Computed values

ordered Sn0.25Ge0.125Si0.625 [No. 8], P dopant on a Si site (site 8 of 10), substitution level 1/30 by PBEsol => lattice parameter along the a axis 7.046 Å, unit-cell parameter b 4.069 Å, cell length c 26.56 Å, mean distance between the dopant and its 4 nearest neighbours 2.490 Å, per-atom volume change ΔV/V_0 0.046 %
Ag2Nb2N3F3 [No. 5], Co dopant on an Ag site (next to 3 F and 2 N), 25% Co-doped by PBEsol => lattice parameter along the a axis 9.837 Å, unit-cell parameter b 5.562 Å, cell length c 5.844 Å, mean distance between the dopant and its 5 nearest neighbours 2.090 Å, per-atom volume change ΔV/V_0 0.572 %
MoReS4 [No. 8] by PBE+D3(BJ) => lattice parameter along the a axis 12.15 Å, unit-cell parameter b 3.119 Å, cell length c 5.461 Å, density 6.662 g/cm^3, nearest-neighbor distance averaged over all atoms 2.386 Å, angle β between the conventional lattice vectors a and c 98.71 degrees
ordered WS0.25Se1.75 [No. 6], P dopant on a Se site (site 2 of 7), substitution level 1/14 by r2SCAN+D3(BJ) => lattice parameter along the a axis 5.688 Å, unit-cell parameter b 3.285 Å, cell length c 12.83 Å, mean distance between the dopant and its 3 nearest neighbours 2.396 Å, per-atom volume change ΔV/V_0 -1.104 %
1T-PtSSe by PBE+D3(BJ) => lattice parameter along the a axis 3.677 Å, cell length c 4.702 Å
TaNbMoP3 [R3], S substituting for P, 1 in 12 by PBEsol => lattice parameter along the a axis 5.649 Å, cell length c 9.783 Å, mean distance between the dopant and its 6 nearest neighbours 2.486 Å, per-atom volume change ΔV/V_0 -0.149 %
KAgIn2Se2 [No. 164] by PBE => lattice parameter along the a axis 4.066 Å, cell length c 11.48 Å, density 5.402 g/cm^3, nearest-neighbor distance averaged over all atoms 2.925 Å, minimum interatomic distance 2.812 Å
wurtzite InN, S dopant on a N site, substitution level 1/18 by PBE => lattice parameter along the a axis 3.617 Å, cell length c 5.866 Å, mean distance between the dopant and its 4 nearest neighbours 2.529 Å, per-atom volume change ΔV/V_0 3.273 %
Si2CGe [No. 160] by PBEsol (remark: doubtful) => lattice parameter along the a axis 3.380 Å, cell length c 17.96 Å
Na2Ge2Se5 [No. 63] by PBEsol => lattice parameter along the a axis 13.32 Å, unit-cell parameter b 13.38 Å, cell length c 10.98 Å [experiment: a = 13.507, b = 13.363, c = 11.034 Å (diffraction, on the paper's own axes)]
ordered Zr0.5Ti0.5C [No. 166], W dopant on a Ti site, 14.3% W-doped by r²SCAN => lattice parameter along the a axis 3.204 Å, cell length c 15.67 Å, mean distance between the dopant and its 6 nearest neighbours 2.194 Å, per-atom volume change ΔV/V_0 -0.321 %
α-LiFeO2-type LiInO2 by PBEsol => lattice parameter along the a axis 4.339 Å, cell length c 9.270 Å [experiment: a = 4.316, c = 9.347 Å (tetragonal, α-LiFeO2 type, X-ray diffraction)]